Computed values

zinc telluride (space group #186), (10-10) slab, 8.7 Å film
functional: PBE+D4
E$_{vac}$ − E$_{VBM}$: 4.25 eV
expt.: ZnTe (phase not stated): ionisation energy 5.76 eV (photothreshold)

bismuth sulfide, atomically thin sheet
functional: DFT (LDA)
E$_{vac}$ − E$_{VBM}$: 6.60 eV

ordered GeS$_{0.5}$Te$_{0.5}$ (space group #8), (010) slab, 8.0 Å film
functional: HSE06@PBE
E$_{vac}$ − E$_{VBM}$: 4.99 eV

LiP$_{5}$ (space group #33), (100) slab, 10.5 Å film
functional: hybrid DFT (HSE06)
E$_{vac}$ − E$_{VBM}$: 4.84 eV

lithium gallate (space group #33), (100) slab, 13.5 Å film
functional: PW91
E$_{vac}$ − E$_{VBM}$: 5.74 eV

calcium cyanamide (space group #166), (11-20) slab, 9.3 Å film
functional: DFT (LDA)
E$_{vac}$ − E$_{VBM}$: 4.64 eV

CuPt-ordered Ga$_{0.5}$Al$_{0.5}$As, (11-20) slab, 10.0 Å film
functional: DFT (r2SCAN)
E$_{vac}$ − E$_{VBM}$: 5.39 eV

HfSSe (space group P3m1), sheet, 1 layer
functional: hybrid DFT (HSE06)
E$_{vac}$ − E$_{VBM}$: 6.22 eV

silica, film, in (0001) orientation,, about 7 Å thick, with Se for the outermost O
functional: PBE0@PBE
E$_{vac}$ − E$_{VBM}$: 7.56 eV

In$_{3}$PSb$_{2}$ (space group #44), (010) slab, 20.1 Å film
functional: HSEsol
E$_{vac}$ − E$_{VBM}$: 4.99 eV

GeSiCSn (space group #160), (11-20) slab, 3.7 Å film
functional: DFT (PBE)
E$_{vac}$ − E$_{VBM}$: 5.03 eV

RbNaLi$_{2}$O$_{2}$ (space group #31), (100) slab, 5.2 Å film
functional: SCAN
E$_{vac}$ − E$_{VBM}$: 2.74 eV

SbAs (space group R3m), (11-20) surface, 10.1 Å film
functional: AM05
E$_{vac}$ − E$_{VBM}$: 4.58 eV

γ-gallium selenide (space group #160), atomically thin sheet, 1 layer
functional: rVV10
E$_{vac}$ − E$_{VBM}$: 5.93 eV
expt.: GaSe (P-6m2): ionisation energy 5.4 eV (ultraviolet photoemission in ultrahigh vacuum)

Sn$_{2}$H, atomically thin sheet
functional: r2SCAN+rVV10
E$_{vac}$ − E$_{VBM}$: 4.71 eV

MgZn3S2Se2 (space group P3m1), (11-20) surface, 10.0 Å film
functional: PBE0@PBE
E$_{vac}$ − E$_{VBM}$: 6.96 eV

GaAl$_{2}$P$_{3}$ (space group #156), (11-20) slab, 3.9 Å film
functional: DFT (PBE)
E$_{vac}$ − E$_{VBM}$: 5.87 eV

ordered In$_{0.5}$Ga$_{0.5}$Sb (space group #156), (11-20) slab, 8.9 Å film
functional: DFT (PBEsol)
E$_{vac}$ − E$_{VBM}$: 4.79 eV

Ga$_{2}$AlAs$_{3}$ (space group #44), (010) slab, 6.1 Å film
functional: DFT (PBE)
E$_{vac}$ − E$_{VBM}$: 5.23 eV

molybdenum sulfide selenide (space group #164), atomically thin sheet, 4 layers
functional: PBE+D3(BJ)
E$_{vac}$ − E$_{VBM}$: 5.31 eV

PtPdF8 (space group C2), (100) surface, 6.7 Å film
functional: DFT (LDA)
E$_{vac}$ − E$_{VBM}$: 8.90 eV

ordered Rb$_{0.5}$Na$_{0.5}$F (space group #123), (110) slab, 7.9 Å film
functional: HSE06@PBE
E$_{vac}$ − E$_{VBM}$: 7.17 eV

ordered Sb$_{2}$Se$_{1.5}$Te$_{1.5}$ (space group #31), atomically thin sheet, 2 layers
functional: PBE+D3(BJ)
E$_{vac}$ − E$_{VBM}$: 4.48 eV

SiGe (space group I-4m2), (100) surface, 5.9 Å film, hydrogen-capped
functional: DFT (PBEsol)
E$_{vac}$ − E$_{VBM}$: 4.66 eV

scheelite-type zirconium silicate, (001) slab, 10.6 Å film
functional: DFT (PBE)
E$_{vac}$ − E$_{VBM}$: 7.39 eV

MgCdSSe (space group #156), (11-20) slab, 4.2 Å film
functional: DFT (r2SCAN)
E$_{vac}$ − E$_{VBM}$: 6.60 eV

tin(IV) fluoride (space group #139), atomically thin sheet, 1 layer
functional: r2SCAN+rVV10
E$_{vac}$ − E$_{VBM}$: 11.21 eV

Ba2PCl (space group R-3m), (11-20) surface, 9.2 Å film
functional: DFT (r2SCAN)
E$_{vac}$ − E$_{VBM}$: 3.02 eV

wurtzite indium nitride (space group #186), (10-10) slab, 9.2 Å film
functional: HSEsol
E$_{vac}$ − E$_{VBM}$: 5.68 eV

SnBiSbS$_{4}$, atomically thin sheet
functional: HSE06@PBE
remark: doubtful
E$_{vac}$ − E$_{VBM}$: 6.16 eV

zincblende cadmium sulfide, (110) slab, 6.3 Å film
functional: DFT (PBE)
E$_{vac}$ − E$_{VBM}$: 5.90 eV
expt.: CdS (phase not stated): ionisation energy 6.7 eV (single crystal, (110) face, 1x1 surface)

CaTiO$_{2}$Te (space group #156), (11-20) slab, 5.5 Å film
functional: DFT (r2SCAN)
E$_{vac}$ − E$_{VBM}$: 4.51 eV